formula, symmetry, system, measured, method, remark, result
Ag₂CuAl₃, No. 65, -, -, r²SCAN+rVV10, -, volume per atom 15.2 Å³/atom
SrCdSn₂O₆, No. 146, -, -, r2SCAN meta-GGA, -, highest zone-center phonon frequency of the computed cell 633.5 cm^-1; ΔH_mix relative to CdSnO₃ (R3̄) and SrSnO₃ (R3̄) -1.009 meV per atom
Sc₂GeS₄, No. 166, -, -, r²SCAN+D3(BJ), -, enthalpy of formation -0.97 eV per atom
CsCl₂, No. 139, -1% strain applied along the [100] axis, -, r2SCAN meta-GGA, -, ε(0) 9.2
YIrSi₃, No. 107, -, -, optB86b-vdW+U, -, DOS within ~0.2 eV of EF 0.280 states/eV per atom
InSn, P4/mmm, "+2% uniaxial strain along [100], other dimensions held", "unstrained InSn (phase not stated): band gap 0 eV (a metal, no gap)", DFT-LDA, -, calculated Eg 0.00 eV
Zr₂CN, No. 59, at the lattice parameters of Nb₂CN, -, r2SCAN meta-GGA, -, average nearest-neighbor distance ⟨dNN⟩ 2.210 Å; mean bond length between the Zr site and its 6 nearest neighbours 2.227 Å
PdSe₂, No. 14, -, "PdSe2 (layered pentagonal, Pbca): band gap 0.49 eV (300 K, photoconductor spectral response)", rVV10, -, calculated Eg 0.00 eV
Al₅Ni, No. 123, -, -, TPSS, -, DOS within ~0.2 eV of EF 0.386 states/eV per atom
Sr₄PBiO, No. 107, -, -, DFT (PBEsol), doubtful, ε(0) 25.6
HgCN₂, No. 166, -, -, DFT-LDA, -, C13 91.12 GPa; C33 234.0 GPa; C44 10.00 GPa; Hill-averaged Poisson ratio 0.421; longitudinal sound velocity vl (polycrystalline) 4.088 km/s; shear sound speed (polycrystalline) 1.506 km/s
Sn₄TiS₄Se₆, No. 156, -, -, r²SCAN+D3(BJ), -, lowest ω_opt(Γ) (< 0 if imaginary) 13.03 cm^-1